r2SCAN predicts that a Be-for-Al substitution (BeAl) in CsCl-type ruthenium aluminide (dopant: Be, 3.7%) has a DOS near EF (about ±0.4 eV) of 0.756 states/eV per atom.
PBEsol predicts that Ag2In3Sn2 in C2/m, monoclinic has a bulk modulus of 56 GPa.
HSE06 predicts that orthorhombic bismuth triselenide has an atomic volume of 29.9 A^3/atom. Experimentally, it has a volume of 28.11 Å³/atom (diffraction).
r²SCAN+D3(BJ) gives the Sc2ZnN (001) surface in Cmcm, orthorhombic (6.6-Å-thick slab) a computed bandgap of 0.00 eV.
r2SCAN predicts that the Hf2CN (001) surface in I4_1/amd, tetragonal (9.1-Å-thick slab) has an avg. NN distance rNN of 2.212 angstrom, a slab thickness between the outermost nuclei of 6.997 angstrom and a shortest interatomic distance d_min of 2.119 angstrom.
r²SCAN+SOC gives the (110) surface of Ta2VW3 in P4/mmm (4.5 Å film) a surface energy per unit area of 3.11 J/m².
LDA gives a Te-for-P substitution (TeP) in Hg2SnSiP4 in I-4, tetragonal (1/16 substitution) (remark: doubtful: it includes the strain energy of another functional's geometry) a substitution energy of 0.95 eV.
HSE06 gives the TiAlN (100) surface in I-4m2, tetragonal (4.2-Å-thick slab) a workfunction of 3.28 eV.
SG4 gives a Zn-for-Au substitution (ZnAu) (14-fold site) in Ca3ScAu4 in P4/mmm, tetragonal (1/16 substitution) (remark: doubtful: it includes the strain energy of another functional's geometry) a substitution energy of 1.05 eV.
HSE06 predicts that an As-for-N substitution (AsN) (site 2 of 2) in wurtzite-derived magnesium germanium nitride (1/16 substitution) has a substitution energy of 2.69 eV.
HSE06 predicts that K2GeI4 in Fmmm, orthorhombic has an atomic volume of 43.9 A^3/atom.
PBEsol gives ZrTa3Ga2 in Fmm2, orthorhombic a Debye temperature (elastic) of 385.7 K.
TASK predicts that Ge2Si in Cmc21 has a computed bandgap of 0.76 eV.
LDA predicts that the IrBiP (010) surface in P2_1/c, monoclinic (9.4-Å-thick slab) (remark: doubtful: it includes the strain energy of another functional's geometry) has a surface energy per unit area of 1.40 J/m².
PBEsol predicts that NaLi3NpO5 in Cm has a Voigt–Reuss–Hill shear modulus of 38.31 GPa, an isotropic Young's modulus in the Voigt–Reuss–Hill (VRH) scheme of 95.91 GPa, a highest Gamma-point phonon wavenumber of the calculated cell of 686.3 cm-1, a max. atomic spin moment ms of 0.905 μ_B, a formation energy referenced to the I4/m phases of Na4NpO5 and Li4NpO5 of 27.95 meV/atom and a Poisson's ratio (Hill) of 0.252.
r²SCAN+SOC gives the LaGa2Si2 (11-20) surface in P-3m1, trigonal (12.8-Å-thick slab) a surface energy per unit area of 0.91 J/m².
HISS gives Sr2InRh3Sn4 in P-4m2, tetragonal a DOS near EF (about ±0.4 eV) of 0.460 states/eV per atom.
r2SCAN gives Y2MnSe2S2 in Imma (remark: doubtful: it includes the strain energy of another functional's geometry) a formation energy referenced to the Fd-3m phases of Y2MnS4 and Y2MnSe4 of 5.504 meV/atom.
rev-vdW-DF2 predicts that a Ta-for-Nb substitution (TaNb) (4-fold site) in Nb2W2S5Te3 in Pm, monoclinic (1/4 substitution) has a DOS near EF (about ±0.4 eV) of 0.418 states/eV per atom.
r²SCAN+SOC gives Mg substituting for Ag in La2RuAgC in P4/mmm (1 in 6) a DOS near EF (about ±0.4 eV) of 0.496 states/eV per atom.
r2SCAN predicts that the (100) surface of CuIn in I4/m (4.7 Å film) has a surface energy per unit area of 0.87 J/m².
HSE06 predicts that the La5YIn6 (010) surface in Immm, orthorhombic (7.7-Å-thick slab) (remark: doubtful: it includes the strain energy of another functional's geometry) has a surface energy per unit area of 1.03 J/m².
HSE06+D3 gives an atomically thin sheet of hafnium triselenide (HfSe3) in P2_1/m, monoclinic (3-layer stack) an E_vac − E_CBM of 4.73 eV.
HISS gives the (001) facet of vanadium trioxide (V2O3) in C2/m, monoclinic (12.9-Å-thick slab) (remark: doubtful) a computed bandgap of 1.29 eV. In experiments on bulk V2O3 (phase not stated), the band gap is 0.6 eV (approximate, insulating phase below about 150 K).